Calculations on AlCu2ScO4 [#164] with DFT (LDA) (remark: without LO-TO splitting) yield a highest-frequency Γ mode without LO–TO splitting of 792 cm⁻¹.
Calculations on In5YN6 [#10] with PET-OMAD-S (machine-learned potential) (remark: without LO-TO splitting) yield a highest-frequency Γ mode without LO–TO splitting of 561 cm⁻¹.
Calculations on WSiC2 [#156] with PET-OMat-S (machine-learned potential) (remark: without LO-TO splitting) yield a highest-frequency Γ mode without LO–TO splitting of 798 cm⁻¹.
Calculations on Mg4Hg2Se3Te3 [#156] with PET-MAD-S 1.6 (machine-learned potential) (remark: without LO-TO splitting) yield a highest-frequency Γ mode without LO–TO splitting of 313 cm⁻¹.
Calculations on CuAl [#187] (under biaxial strain of +2.4% in the (0001) plane) with DFT-r2SCAN (remark: without LO-TO splitting) yield a highest-frequency Γ mode without LO–TO splitting of 311 cm⁻¹.
Calculations on Ge3Si [C2/m] (+2% uniaxial strain along [001]) with Tersoff (force field) (remark: without LO-TO splitting) yield a highest-frequency Γ mode without LO–TO splitting of 488 cm⁻¹.
With SevenNet-0 (machine-learned potential), we obtain for ordered PbZr0.5Ti0.5O3 [#225] (remark: without LO-TO splitting) a highest-frequency Γ mode without LO–TO splitting of 787 cm⁻¹.
With PET-OMat-S (machine-learned potential), we obtain for H12CrAs4Cl2I [#12] (remark: doubtful: it relaxed to a cell whose proportions differ from the given one's by over 8%; without LO-TO splitting) a highest-frequency Γ mode without LO–TO splitting of 2202 cm⁻¹.
Calculations on AlN (under biaxial strain of +0.75% in the (0001) plane) with DFT-PBE (remark: without LO-TO splitting) yield a highest-frequency Γ mode without LO–TO splitting of 702 cm⁻¹. In experiments on AlN (F-43m), the highest zone-centre phonon is 646 cm⁻¹ (film, infrared spectroscopic ellipsometry).
With PET-MAD-S 1.6+D3(BJ) (machine-learned potential), we obtain for YNaF4 [#166] (remark: without LO-TO splitting) a highest-frequency Γ mode without LO–TO splitting of 462 cm⁻¹.
Calculations on Mg2CdSn5O8 [Pm] with MACE-MPA-0+D3(BJ) (machine-learned potential) (remark: without LO-TO splitting) yield a highest-frequency Γ mode without LO–TO splitting of 570 cm⁻¹.
With PET-OMAD-S (machine-learned potential), we obtain for Ga2CaAs2 [#166] (+1% axial strain in the [11-20] direction) (remark: without LO-TO splitting) a highest-frequency Γ mode without LO–TO splitting of 271 cm⁻¹.